{"formula": "SrGaGeH", "sg": "P3m1", "case": "(01-11) surface", "xc": "r²SCAN+rVV10", "remark": "may be polar", "surface formation energy [J/m²]": 1.12}
{"formula": "CuMg14AlO16", "sg": "No. 47", "xc": "r²SCANh", "atomic volume [A^3/atom]": 9.2}
{"formula": "LaSnO(102) surface", "sg": "No. 129", "xc": "DFT-PBEsol", "workfunction [eV]": 3.00}
{"formula": "Al5O3N3", "sg": "Pmm2", "case": "neutral N vacancy", "xc": "DFT (r2SCAN)", "vacancy-induced Δμ_tot [μB]": 1}
{"formula": "ScNi5(10-10) surface", "sg": "No. 191", "xc": "DFT (r2SCAN)", "molecular H2O adsorption energy (DFT, r2SCAN) [eV]": -0.89}
{"formula": "PdZnIn", "sg": "Cmcm", "xc": "DFT (r2SCAN)", "K_0 [GPa]": 106}
{"formula": "Ta2Mn3Ir", "sg": "R-3m", "case": "(02-21) surface", "xc": "DFT (r2SCAN)", "surface formation energy [J/m²]": 2.43}
{"formula": "ZnIn2Se4", "sg": "No. 82", "xc": "G0W0 from r²SCAN (with r²SCAN's spin-orbit coupling added)", "computed min. direct gap (G0W0, incl. SOC) [eV]": 2.09, "computed G₀W₀+SOC gap difference E_g(direct) − E_g(fundamental) [eV]": 0.00}
{"formula": "K2Ga4O7", "sg": "No. 14", "xc": "r²SCAN+rVV10", "K_0 [GPa]": 63}
{"formula": "Y16Hf15GeO56", "sg": "R-3m", "xc": "DFT (r2SCAN)", "total magnetic moment per atom [Bohr magnetons per atom]": 0.00}
{"formula": "MnSnI4", "sg": "No. 12", "xc": "r²SCAN+U", "largest atomic magnetic moment [μB]": 4.65, "saturation magnetisation μ_0M_s [T]": 0.00, "E(lowest non-FM order) − E(FM) [meV per magnetic atom]": -1}
{"formula": "Na2In2GeSe6", "sg": "No. 9", "lab value": "volume = 28.33 Å³/atom (293 K, diffraction)", "xc": "DFT (r2SCAN)", "atomic volume [A^3/atom]": 29.3}